| formula | space group | system | functional | remark | result | experiment |
|---|---|---|---|---|---|---|
| ordered Sr<sub>0.5</sub>Ca<sub>0.5</sub>ZrO<sub>3</sub> | P4/mmm | - | PBEsol | - | formation energy from the elements -3.3 eV/atom | - |
| Al<sub>2</sub>O<sub>6</sub>PbTi | R32 | - | r²SCAN | - | D<sub>calc</sub> 6.529 g/cc; average nearest-neighbor distance 1.916 Å; a 5.226 Å; c 13.07 Å; mean Ti-site bond distance (CN = 3) 1.909 Å | - |
| MoSn<sub>2</sub> | P6<sub>2</sub>22 | biaxial ε<sub>∥</sub> = +0.8%, (0001) plane | PBEsol | - | strain energy 1.901 meV per atom; mean in-plane normal stress in the tension-positive convention 1.960 GPa | - |
| NiPd | P-6m2 | - | PBEsol | - | formation energy from the elements 0.1 eV/atom | - |
| CdGa<sub>2</sub>O<sub>6</sub>Zn<sub>2</sub> | R3m | - | PBE | - | V/N 12 Å^3/atom | - |
| ordered In<sub>0.6</sub>Ga<sub>0.4</sub>P<sub>0.6</sub>As<sub>0.4</sub> | Imm2 | biaxial ε<sub>∥</sub> = +0.75%, (010) plane | LDA | doubtful: the gap is so narrow that the bands may be inverted | orientationally averaged effective hole mass (harmonic average) 0.062 m0 | - |
| cubic perovskite barium metatitanate | - | [110] axis strained uniaxially by -0.5% | PET-MAD-S 1.6 (machine-learned potential) | - | lowest q = 0 optical phonon frequency ν<sub>opt</sub> (minus sign if imaginary) -214.6 cm⁻¹ | - |
| Zr2Co2In | P4/mbm | -3% uniaxial strain along [100] | PBEsol | - | V/N 16 Å^3/atom | - |
| Pb2ZrSnO6 | I4mm | - | r2SCAN+rVV10 | doubtful: it includes the strain energy of another functional's geometry | formation energy from the elements -2.2 eV/atom | - |
| CoMn<sub>2</sub>Ni | Pmmm | under 4 GPa pressure | PBEsol | - | magnetic moment per atom 0.0 Bohr magnetons per atom | - |
| CdK<sub>2</sub>O<sub>6</sub>Se<sub>2</sub> | R-3m | biaxial ε<sub>∥</sub> = -1%, (0001) plane | HSE06@PBE | - | theoretical band gap E<sub>g</sub> 5.2 eV | unstrained CdK2O6Se2 (R-3m): band gap = 4.77 eV (powder, UV-vis diffuse reflectance) |
| BeO (beryllium monoxide) | F-43m | biaxial ε<sub>∥</sub> = +0.8%, (111) plane | PBE0@PBE | - | theoretical smallest valence-to-conduction band gap at the same k-point 9.741 eV | unstrained BeO (P63mc): band gap = 10.4 eV |